First-principles data

- Zr4Co4Sb3As in P-43m: PET-OMat-S (machine-learned potential) lowest optical phonon at the zone centre (negative if imaginary) 97.75 cm⁻¹
- Co2Ni2SiGe in Pm: GGA-PBE density of states within about 0.4 eV of the Fermi level 0.741 states/eV per atom, spin polarisation near the Fermi level -22.81 %, largest spin moment on one atom 0.594 μB
- C40 CrSi2, -2.25% biaxial strain in the (0001) plane, other dimensions held: r²SCAN energy relative to the unstrained cell 20.92 meV/atom, mean in-plane stress, positive in tension -13.67 GPa
- Sc2O3 in Pna2_1: MACE-MPA-0 (machine-learned potential) formation energy -3.63 eV/atom; vs measured: Sc2O3 (Ia-3): formation enthalpy = -1908 kJ/mol, or -3.956 eV/atom (298 K, Kubaschewski thermochemical tables)
- Sr4Sb2O in I4/mmm, on the lattice of Ca4Sb2O: RPBE calculated smallest direct gap 0.987 eV
- HfTaNbC3 in P3m1, -3% uniaxial strain along [0001], other dimensions held: GGA-PBEsol density of states within about 0.2 eV of the Fermi level 0.263 states/eV per atom
- CoPt4Ni3Si8 in Pm, +0.8% uniaxial strain along [001]: GGA-PBE mean transverse strain -0.248 %
- α-PbO in P4/nmm: r2SCAN+rVV10 lowest optical phonon at the zone centre (negative if imaginary) 90.59 cm⁻¹